DFT results

* clean NiSi(010) (Pnma setting, b the shortest axis), C atom (bonded to 2 F, and to 2 Si of the surface) of intact adsorbed CF2, coverage 0.89 per nm²: r²SCAN on r²SCAN+rVV10 geometries (remark: the thin slab distorts; the surface is metastable, as it has a lower form; at best metastable, as a reacted form is lower; a bond of the surface opens) initial-state Bader charge of C (no core hole) 0.07 e, C Bader charge (core-hole state, incl. hole charge) -0.22 e, Bader electrons gained by the adsorbate upon core-hole creation (overestimates the charge transfer) 0.67
* HCl + InCl₂(SbH₂)(H₂O) reaction yielding InCl₃(H₂O) + SbH₃ in water, undissociated molecules at 1 mol/L in pure water, no explicit solvent: DLPNO-CCSD(T)/CBS//B3LYP-D4 plus ωB97M-V/SMD solvation (remark: checked against only a few measurements) ΔG at 25 °C -16.0 kJ/mol
* reaction ScCp2Cl* + Al* → ScCp2* + AlCl* on Al/Sc-terminated Al3Sc(111): optB88-vdW//rev-vdW-DF2 (remark: this method puts whole depositions too far uphill) reaction energy with each species adsorbed separately 0.20 eV
* amorphous phase of In-Ga-Zn-O with 1:3:2 cation stoichiometry, Ga atom (bonded to 4 O at 1.81 to 1.94 Å), defect-free, quenched sample 4: DFT (r2SCAN) (remark: such values missed their lab check; a learned potential made the glass) quadrupole interaction constant C_Q of the ⁷¹Ga nucleus 26.8 MHz, quadrupolar asymmetry parameter ηQ 0.45
* an isolated pair of neutral Be and Ga atoms, lowest electronic state found, relative to the separate atoms: scalar-relativistic Hartree-Fock (remark: not checked against measurements) interaction energy at a separation of 0.1 Å 8755.1 eV, interaction energy at a separation of 0.125 Å 6091.5 eV, interaction energy at a separation of 0.15 Å 4422.4 eV, interaction energy at a separation of 0.2 Å 2516.2 eV, interaction energy at a separation of 0.25 Å 1547.4 eV, interaction energy at a separation of 0.3 Å 1018.0 eV
* hexagonal TiB₂ [P6/mmm], V_Ti–H complex, H next to 1 B, including the vacancy's formation, H taken from H2 gas, removed Ti referred to the pure element: DFT (r2SCAN) (remark: not checked against measurements) energy of solution ΔE_sol (ZPE not included) 5.55 eV, ZPE-corrected solution energy 5.61 eV
* ZnO, aluminum substitutional on zinc (Al_{Zn}), charge +1, no free-carrier scattering, 1e20 defects/cm³, averaged over directions: HSE06 (partly with r²SCAN force constants) + T-matrix and Boltzmann transport (remark: the same calculation in r2SCAN missed its lab check on dopants that give free carriers; the defect's scattering is probably a little low) lattice contribution to thermal conductivity at room temperature including boundary scattering with Lb = 20 nm 9.80 W/mK, lattice contribution to thermal conductivity at room temperature including boundary scattering with Lb = 100 nm 19.0 W/mK, lattice contribution to thermal conductivity at room temperature including boundary scattering with Lb = 1000 nm 32.6 W/mK
* Ir2Zn11 [I-43m]: rev-vdW-DF2 mean atomic volume 14.5 Å3/atom [observed: volume 14.53 Å³/atom (diffraction)]
* one Zn atom on a free-standing 1H-MoSe₂ monolayer with an Se tetravacancy, two adjacent sites vacant in both the top and bottom faces: rev-vdW-DF2 on r²SCAN+rVV10 geometries (remark: the same calculation in r2SCAN+rVV10 missed its lab check) E_bind at the most favourable binding site, free-atom reference, positive when bound 1.31 eV, energy of the transition state for crossing the sheet, with the free atom as zero -0.74 eV, lowest-energy-site energy with respect to an adatom on the pristine monolayer -1.16 eV, energy difference between the penetration transition state and an adatom on the pristine sheet, positive if the transition state is higher -0.59 eV
* tetragonal HfSiO₄ [I4₁/amd], oxygen vacancy (V_{O}), charge +2: DFT (r2SCAN) (remark: such values missed their lab check) initial-state chemical shift of the oxygen 1s binding energy for one atom 2.3 Å from the centre of the defect, referenced to the perfect lattice 0.88 eV, initial-state chemical shift of the oxygen 1s binding energy for one atom 2.4 Å from the centre of the defect, referenced to the perfect lattice 1.09 eV, initial-state O 1s core-level binding energy shift relative to the pristine crystal, averaged over 2 atoms at 2.7 Å from the defect center (lower value of 2 inequivalent site types at that distance) 0.42 eV, initial-state O 1s core-level binding energy shift relative to the pristine crystal, averaged over 2 atoms at 2.7 Å from the defect center (higher value of 2 inequivalent site types at that distance) 0.61 eV, mean initial-state O 1s binding energy shift of 2 atoms at 2.8 Å from the defect centre, relative to the pristine crystal 0.73 eV, mean initial-state O 1s binding energy shift of 2 atoms at 3.0 Å from the defect centre, relative to the pristine crystal 0.55 eV
* additional tin atom in the amorphous Ta₄N₅ matrix, relaxed from the largest voids, mean over sites: DFT (r2SCAN) (remark: a learned potential made the glass) net atomic charge of Sn from Bader analysis, saddle point of the easiest hop 0.63 e, Bader volume of Sn at the transition state of the easiest hop 19.9 Å³, μ(Sn) at the saddle point, lowest-barrier hop 0.0 μB, distance from Sn to its nearest atom at the easiest hop's saddle 2.17 Å
* freestanding (011)-oriented ZrO₂ thin film 8 cation layers thick, cut from the ferroelectric orthorhombic Pca2_1 phase, polar axis c, with 5 H2O taken up on each face per 38 Å² cell: r²SCAN+rVV10 (remark: not checked against measurements) mean Bader charge of the cations in cation layer 7 from the face the polarization points toward 2.68 e, mean Bader charge of the cations in cation layer 8 from the face the polarization points toward 2.70 e
* TiCl₄ adsorbed on bare hexagonal La₂O₃(0001), coverage 0.83 per nm², intact: r²SCAN+rVV10 net Bader charge of the adsorbate -0.47 e, vacuum level shift ΔE_vac due to adsorption 0.98 eV
* clean GaAs(001)-β2(2×4), reaction AsH3(g) → AsH2* + H* (dissociative adsorption) at the two atoms of one dimer (bare As and bare As), the dimer is a top one, 2.55 nm² cell: r²SCAN+rVV10 (remark: this method missed its lab check on barriers; a higher saddle may lie on the way; the adsorbed state is at another site) energy barrier measured from the adsorbed state 2.34 eV
* Ti(CH3C(CH2)CH3)(N(CH3)2)2Cl adsorbed on Al-terminated γ-TiAl(110): rev-vdW-DF2 (remark: some starts fell apart, so it may be short-lived) net Bader charge of the adsorbate -2.39 e, ΔWF on adsorption, 1.83 nm² per adsorbate -0.32 eV, highest harmonic vibrational frequency of the adsorbate 3025 1/cm
* short-circuited W(110)/Pca2_1-Hf₀.₅Zr₀.₅O₂(001)/W(110) heterostructure, 8 cation planes thick, ordered alloy, at +2% biaxial strain, bcc W strained to fit the film, abrupt single-domain model, polarization counted from cubic fluorite, planes counted from the interface that the polarization points away from: r²SCAN+rVV10 (remark: not checked against measurements) layer-projected DOS at the Fermi energy, cation layer 1 0.12 per eV per cation, layer-projected DOS at the Fermi energy, cation layer 2 0.0069 per eV per cation, layer-projected DOS at the Fermi energy, cation layer 3 0.00038 per eV per cation, layer-projected DOS at the Fermi energy, cation layer 4 3.7e-05 per eV per cation, layer-projected DOS at the Fermi energy, cation layer 5 7.9e-05 per eV per cation, layer-projected DOS at the Fermi energy, cation layer 6 0.00082 per eV per cation